Simulation summary

At the PBEsol level, NbFeIrNi (Pmmm) (spins up-up-down) shows a calculated energy gap of 0.00 eV.
At the r²SCAN+rVV10 level, SrPtSn (P213) shows a N(E) within ~0.4 eV of E_F of 0.350 states/eV per atom.
According to MACE-MPA-0 (machine-learned potential), NbMoCo₆ (P6̄m2, hexagonal) has a heat of formation of -0.09 eV atom⁻¹.
At the RS-DDH level, AcInOSe₂ (P4/nmm, tetragonal) (in the AcInOS₂ lattice) shows a calculated energy gap of 1.51 eV.
According to HSE06, Cd₂Hg₃Te₅ (I4̄m2, tetragonal) has a calculated energy gap of 0.54 eV.
At the optB88-vdW level, La₂GaAl₂Ge (P6̄m2, hexagonal) (remark: doubtful: it includes the strain energy of another functional's geometry) shows a heat of formation of -0.68 eV atom⁻¹.
At the WC level, CrGeAl₂ (I4/mmm, tetragonal) shows a net spin moment of 0.00 μ_B/atom.
According to PBEsol, NaHg2GaS4 (I-42m) (+1.5% biaxial strain in the (001) plane) has a hole effective mass m_h* harmonically averaged over directions of 0.305 m_e, an elastic strain energy of 1.241 meV/atom and an average in-plane stress (σ_xx + σ_yy)/2 (tensile > 0) of 0.552 GPa.
At the PET-MAD-S 1.6 (machine-learned potential) level, Rb₂Cd₂AsBi (P4mm, tetragonal) shows a heat of formation of -0.48 eV atom⁻¹.
According to BEEF-vdW, TaMoIr₂Co₄ (Cmmm, orthorhombic) (remark: doubtful: it includes the strain energy of another functional's geometry) has a heat of formation of -0.20 eV atom⁻¹.
At the PBEsol level, rock salt rubidium fluoride shows a volume per atom of 22.0 Å3/atom. In the lab, it shows a volume of 22.43 Å³/atom (diffraction).
According to PBEsol+U, Cs₃MnO₄ (I4̄2m, tetragonal) (in the Cs₃ReO₄ lattice) has an effective mass of electrons of 2.03 m_e.
According to PBEsol, Cs3FeO4 (I4/mmm) has a volume per atom of 22.1 Å3/atom.
According to PET-OMAD-S (machine-learned potential), SnGeS2 (R-3m) has a compression modulus of 63 GPa.
According to LAK, ZrMo₃S₆Te₂ (P3m1, trigonal) has a N(E) within ~0.4 eV of E_F of 0.215 states/eV per atom.
At the LDA level, In₂Ga₂NSb₃ (R3̄m, rhombohedral) (remark: doubtful) shows a N(E) within ~0.2 eV of E_F of 0.412 states/eV per atom.